GFN1-xTB (tight binding) gives B1 indium(III) nitride (at 3 GPa) a cell volume per atom of 14.0 Å3/atom. In experiments on InN (P63mc) at ambient pressure, the volume is 15.39 Å³/atom (diffraction).

DFT-LDA gives NiZnO4 (#38) a formation energy per atom of -0.91 eV per atom.

MACE-MPA-0+D3(BJ) (machine-learned potential) predicts that M'-yttrium tantalate (#13) (-0.8% uniaxial strain along [100]) has a cell volume per atom of 12.4 Å3/atom. In the lab, unstrained YTaO4 (P2/c) shows a volume of 12.25 Å³/atom (diffraction).

GGA-PBEsol predicts that ordered Cd0.25Zn0.75Se0.5Te0.5 (#6) (+1.2% biaxial strain in the (001) plane) has a total energy per atom referenced to zero strain of 1.974 meV per atom and an average in-plane stress (tensile positive) of 1.103 GPa.

DFT-LDA gives PtP2 (C2/c) (remark: doubtful: it includes the strain energy of another functional's geometry) a formation energy per atom of -0.62 eV per atom.

r²SCAN predicts that AgCu4Al5 (C2/m) (+3.6% uniaxial strain along [010], other dimensions held) has a density of electronic states g(E) within roughly 0.2 eV on either side of the Fermi level of 0.203 states/eV per atom, a total energy per atom referenced to zero strain of 11.90 meV per atom and a uniaxial stress σ (positive in tension) of 7.233 GPa.

GW (G₀W₀@PBE) predicts that C2Si (#156) (-1.2% biaxial strain in the (0001) plane) has a theoretical smallest direct gap of 4.073 eV.

GGA-PBE gives ScGe2InTe5 (P3m1) (-0.5% biaxial strain in the (0001) plane) (remark: doubtful: it includes the strain energy of another functional's geometry) a total energy per atom referenced to zero strain of -0.484 meV per atom.

DFT-LDA predicts that LiRuIn2 (#225) has a formation energy per atom of -0.20 eV per atom.

GGA-PBEsol gives baddeleyite-type titania a minimum first-shell coordination distance d_min of Ti of 1.871 Å and a longest Ti bond length in the first coordination shell of 2.179 Å.

PBE+U gives Na3Co3TeO8 (#12) a formation energy per atom of -1.63 eV per atom.

GGA-PBE predicts that ordered In0.5Ga0.5As0.5P0.5 (#25) has an incompressibility of 59 GPa.

PBE+SOC predicts that NaAuTe (#129) has a theoretical electronic band gap of 0.00 eV.

SevenNet-0 (machine-learned potential) gives HfNbTi2O8 (#35) (remark: without LO-TO splitting) a highest Γ-point phonon frequency of 662 cm⁻¹.

PET-OMAD-S (machine-learned potential) predicts that ordered InP0.5As0.5 (#115) (+1.2% shear strain between [110] and [001]) has a lowest optical phonon frequency at Γ (imaginary shown as negative) of 57.80 cm⁻¹.

DFT-LDA gives ordered In0.75Ga0.25Te0.5Se0.5 (#8) (-1% uniaxial strain along [100]) a cell volume per atom of 30.2 Å3/atom.

GFN1-xTB (tight binding) gives GaAl6P7 (R3m) (+3% uniaxial strain along [1-100]) a total energy per atom referenced to zero strain of 5.919 meV per atom and a uniaxial stress σ (positive in tension) of 2.940 GPa.

GGA-PBE gives WGeSiO6 (#3) (+2% biaxial strain in the (001) plane, other dimensions held) a mean nearest-neighbour distance of 1.715 Å, a minimum first-shell coordination distance d_min of Si of 1.646 Å and a longest Si bond length in the first coordination shell of 1.649 Å.

r²SCAN gives tungsten(VI) oxide (#129) a relative total energy (Pbca phase taken as zero) of 6.66 meV per atom.

GGA-PBEsol gives Li7NbAs4 (#15) (remark: doubtful) a harmonic mean of the directional hole effective masses of 0.927 m₀.

GGA-PBE predicts that titanium mononitride (at 10 GPa) has a lattice parameter a of 4.204 Å, a theoretical density of 5.531 g/cm³ and a mean nearest-neighbour distance of 2.102 Å. Experimentally, TiN (cubic (fcc), Fm-3m) at ambient pressure has a density of 5.4 g/cm³. Experimentally, TiN (rock salt (B1), Fm-3m) at ambient pressure has a = 4.234 Å (powder, X-ray diffraction).

PBE+D3(BJ) predicts that wurtzite ZnO (P63mc) has a theoretical density of 5.564 g/cm³, a mean nearest-neighbour distance of 1.989 Å, a lattice parameter a of 3.263 Å, a lattice constant c of 5.269 Å and a min. NN distance for Zn of 1.989 Å. In the lab, it shows a density of 5.66 g/cm³ (zincite, 293 K) and a = 3.25 Å (wurtzite, bulk).

HSE predicts that a sheet of GaSBr has a theoretical electronic band gap of 2.42 eV.

PET-OMAD-S (machine-learned potential) predicts that hcp Tc (P63/mmc) (+1.2% uniaxial strain along [1-100]) has a total energy per atom referenced to zero strain of 1.110 meV per atom and a uniaxial stress σ (positive in tension) of 1.251 GPa.